First-principles data

orthorhombic Sr2RhZn (Amm2); TM (remark: doubtful: it includes the strain energy of another functional's geometry); energy difference ΔE with respect to the R3m phase: 56.62 meV per atom
hexagonal RbYbS2 (P63/mmc); MACE-MPA-0 (machine-learned potential) (remark: doubtful: it relaxed to a cell whose proportions differ from the given one's by over 8%; without LO-TO splitting); highest optical phonon frequency at Γ: 200 1/cm
MoNi2 (P6/mmm); r2SCAN meta-GGA; N(E) within ~0.2 eV of EF: 0.829 states/eV per atom; ⟨vF⟩: 4.203 10⁵ m/s
hexagonal MoIr7 (P-6m2), on the lattice of MoCo7; HSE12s (remark: doubtful: a control may not isolate what it is meant to, or may not be quite as described); N(E) within ~0.2 eV of EF: 0.668 states/eV per atom
tetragonal V7Rh (I4/mmm), -1% biaxial strain in the (001) plane; GGA-PBEsol; elastic strain energy: 2.880 meV per atom; ⟨σ∥⟩ (tension positive): -3.794 GPa
wurtzite indium nitride (P63mc), +1.5% shear strain between [11-20] and [1-100]; r2SCAN meta-GGA; elastic strain energy: 0.621 meV per atom; shearing stress (τ): 0.848 GPa
Ag2AuIn4 (C2/m); PET-OMat-S (machine-learned potential); E_f: -0.08 eV/atom
cubic Pd7Cd (Fm-3m); HISS; N(E) within ~0.2 eV of EF: 1.013 states/eV per atom
cubic Zn4N (Pm-3m); r2SCAN meta-GGA; average volume per atom: 13.9 Å³ per atom
monoclinic Y3Te2S2 (C2/m); PET-MAD-S 1.6 (machine-learned potential); minimum optical phonon frequency ω_min at the Γ point (imaginary modes negative): 69.80 1/cm
trigonal Mo2TiS2Se4 (P-3m1); optPBE-vdW; E_f: -0.78 eV/atom
monoclinic SrMnCl4 (P2/m); LDA+U; largest atomic spin magnetic moment: 4.629 Bohr magnetons
trigonal ordered In0.5Sc0.5N (P3m1); r2SCAN meta-GGA; E_f: -1.01 eV/atom
L12 FePt3; r2SCAN meta-GGA (remark: not the ground state); lattice parameter a: 3.891 Å; density: 18.08 g/cm³; mean nearest-neighbor separation: 2.751 Å; shortest Pt–X distance (X in the first shell): 2.751 Å; distance from Pt to its farthest first-shell neighbor: 2.751 Å; vs measured: a = 3.87 Å, density = 18.41 g/cm³ (isoferroplatinum, calculated from X-ray cell)
tetragonal Ba2CdO3 (I4/mmm); GGA-PBEsol; minimum optical phonon frequency ω_min at the Γ point (imaginary modes negative): -142.7 1/cm; mean electronic dielectric constant ε∞: 4.955; static refractive index n(0) averaged over directions: 2.226; ne − no: 0.106
orthorhombic VW3Se8 (Pmm2), -1% biaxial strain in the (010) plane; GFN1-xTB (tight binding); N(E) within ~0.4 eV of EF: 0.423 states/eV per atom; elastic strain energy: 1.807 meV per atom; ⟨σ∥⟩ (tension positive): -1.659 GPa
rhombohedral MgMnSn2O6 (R3); HSE06 hybrid DFT; magnetic moment: 0.50 Bohr magnetons per atom
orthorhombic TcPt3O6 (Cmmm), +3% biaxial strain in the (010) plane; PET-MAD-S 1.6 (machine-learned potential) (remark: doubtful: it relaxed to a cell whose proportions differ from the given one's by over 8%); elastic strain energy: 22.59 meV per atom; ⟨σ∥⟩ (tension positive): 10.60 GPa
tetragonal Y2NiZn (P4/mmm); HISS; minimum optical phonon frequency ω_min at the Γ point (imaginary modes negative): 91.58 1/cm
monoclinic ordered BBr1.5I1.5 (Pm); BLYP+D3(BJ); computed band gap Eg: 2.54 eV
orthorhombic Mn4GaSn (Cmmm); SevenNet-l3i5 (machine-learned potential) (remark: doubtful: it relaxed to a cell whose proportions differ from the given one's by over 8%); minimum optical phonon frequency ω_min at the Γ point (imaginary modes negative): 66.63 1/cm
rhombohedral Ag3NbS3Te (R3m); GGA-PBEsol; average volume per atom: 26.9 Å³ per atom
chalcopyrite AgAlSe2 (I-42d), -1% uniaxial strain along [001]; DFT-LDA; computed band gap Eg: 1.01 eV; vs measured: unstrained AgAlSe2 (I-42d): band gap = 2.55 eV
orthorhombic RbPrCdSe3 (Cmcm); HISS; magnetic moment: 0.33 Bohr magnetons per atom